| formula | symmetry | case | functional | remark | calculated energy gap [eV] | lab value |
|---|---|---|---|---|---|---|
| FePSe | P21/c, no. 14 | +1.5% uniaxial strain along [001] | r²SCAN | - | 0.24 | - |
| LaIrFeB2 | I-4m2 | on the lattice of ScIrFeB2 | HSE | - | 0.00 | - |
| Sr2Au4AgSn3 | P-4m2, no. 115 | +1% biaxial strain in the (001) plane | HSE | - | 0.00 | - |
| Li3VO4 | C2/m, no. 12 | - | GW (G0W0 from r2SCAN) | - | 2.39 | Li3VO4 (Pmn21): optical gap = 3.87 eV (single crystal, UV-visible transmission edge) |
| Cd4Hf3SnO12 | P-1 | -3% uniaxial strain along [001] | BEEF-vdW | - | 2.35 | - |
| chalcopyrite CuGaTe2 | - | -1.5% uniaxial strain along [100] | r²SCAN | - | 0.73 | unstrained CuGaTe2 (chalcopyrite, I-42d): band gap = 1.18 eV |
| CdBr2 | - | two-dimensional crystal, +2% uniaxial strain in its plane, at right angles to a shortest lattice vector | BLYP | - | 2.88 | - |
| ZrTi6C2N5 | Cm, no. 8 | -3% uniaxial strain along [010] | r²SCAN | - | 0.00 | - |
| LiCo2IO6 | R3 | - | HSE | doubtful: two programs disagree under PBEsol | 2.00 | - |
| NaNbS2 | P-6m2 | -1% biaxial strain in the (0001) plane | B1WC | - | 1.20 | - |
| SrNiHgGa2 | P4/mmm, no. 123 | - | rSCAN | - | 0.00 | - |
| RbAgBr3 | I4/m, no. 87 | - | MS-PBEl | - | 0.00 | - |
| ScHf3C2Te2 | P3m1, no. 156 | - | WC | - | 0.00 | - |
| W2N3 | P63/mmc | at 3 GPa | HSE06+D3(BJ) | - | 0.00 | - |
| LiMgLa2Ru2Si4 | C222 | - | DFT-LDA | - | 0.00 | - |
| RbVOCl4 | C2, no. 5 | on the lattice of RbVOBr4 | rev-vdW-DF2 | - | 1.27 | - |
| Gd3SnO | Pm-3m, no. 221 | - | optPBE-vdW | - | 0.00 | - |
| Kr | Im-3m, no. 229 | - | DD-r2SCANH | - | 12.18 | Kr (solid): band gap = 11.6 eV (ionization to conduction band bottom) |
| orthorhombic GeS | - | +5.4% shear strain between [100] and [010] | optB88-vdW | - | 1.02 | unstrained GeS (Pnma): band gap = 1.59 eV (single crystal, room-temperature absorption) |
| Hf3ZrO8 | P-4m2 | -1% biaxial strain in the (001) plane | HSE06@PBE | - | 6.51 | - |
| LaFe2Pb | P63/mmc, no. 194 | - | r²SCAN | - | 0.00 | - |
| La2SnBr2 | P-3m1, no. 164 | - | HSE06+D3(BJ) | - | 0.39 | - |
| Cs2MoF5 | P4/mmm, no. 123 | - | GW (G0W0 from r2SCAN) | - | 4.99 | - |
| Br | C2/m, no. 12 | at 2 GPa | HSE06+D3(BJ) | - | 1.16 | - |